Calculated properties

Compound & Space group & System & Method & Remark & E$_{vac}$ − E$_{VBM}$ [eV] & expt. \\
\hline
(1 1 0) zincblende magnesium selenide surface & - & film 6.3 angstroms in thickness & rSCAN & - & 6.18 & - \\
Sb2STe2 & R3m & sheet, 3 layers & PBE+D3(BJ) & doubtful & 3.95 & - \\
GeSnO4 & P21/c & (001) surface, 10.3 Å film & HSE06@PBE & - & 8.62 & - \\
layered hexagonal AlN & P63/mmc & (0001) surface, 10.5 Å film & SCAN & - & 5.55 & AlN (P63mc): ionisation energy 9.5 eV (air-exposed epitaxial film, unchanged after sputter and anneal, synchrotron ARUPS) \\
(11$\bar{2}$0) ordered Cd$_{0.5}$Zn$_{0.5}$O surface & R3m & film 5.1 angstroms in thickness & PBEsol+D3 & - & 5.43 & - \\
(0 1 0) ordered Ga$_{0.2}$Al$_{0.8}$As surface & Cm & film 8.0 angstroms in thickness & optB88-vdW & - & 5.49 & - \\
cadmium tin sulfide (CdSnS$_{3}$) & R$\bar{3}$ & (11$\bar{2}$0) facet, film 13.2 angstroms in thickness & GGA-PBE & - & 6.42 & - \\
karrooite (magnesium dititanate) & - & (0 0 1) facet, film 15.0 angstroms in thickness & r2SCAN meta-GGA & - & 6.34 & - \\
(10$\bar{1}$0) wurtzite cadmium sulphide surface & P6$_{3}$mc & film 14.6 angstroms in thickness & r2SCAN meta-GGA & - & 6.20 & CdS (P63mc): ionisation energy 7.26 eV (photoemission) \\
(11$\bar{2}$0) ordered Mg$_{0.5}$Zn$_{0.5}$O surface & R3m & film 8.2 angstroms in thickness & GGA-PBE & - & 5.53 & - \\
Mg2ZnCl6 & - & Br substituting for Cl (next to 1 Mg and 2 Zn) in a sheet, 1 in 18 & PBE+U & - & 7.94 & - \\
CdZn2S2Se & I-4m2 & (100) surface, 9.9 Å film & r2SCAN meta-GGA & - & 6.03 & - \\